Formula; Space group; Functional; Band gap by QSGW with the vertex [eV]; Least direct gap by QSGW with the vertex [eV]; expt.
tetradymite (Bi2Te2S); R-3m; QSGW with the vertex; 0.68; 0.68; band gap 0.22 eV (polycrystal, from the Seebeck coefficient against temperature)
Ag₂CdSnTe₄; I-42m, #121; QSGW with the vertex; 0.80; 0.80; -
Mg₃SbN; Pm-3m, #221; QSGW with the vertex; 1.85; 2.05; Mg3SbN (Pm-3m): smallest direct gap 1.3 eV (film, 295 K, optical absorption onset)
Cu₂ZnGeTeSe₃; Cm, #8; QSGW with the vertex; 0.77; 0.77; -
Cu₂ZnIn₂S₅; Cm, #8; QSGW with the vertex; 1.38; 1.38; -
AgHgTeF; Pmma, #51; QSGW with the vertex; 1.27; 1.27; -
beta-gallium oxide; -; QSGW with the vertex; 5.75; 5.77; band gap 4.9 eV (monoclinic), smallest direct gap 4.9 eV (β, ARPES)
orthorhombic MgGeN2; Pna21; QSGW with the vertex; 5.22; 5.22; MgGeN2 (Pna21): band gap 4.28 eV (film, optical transmittance)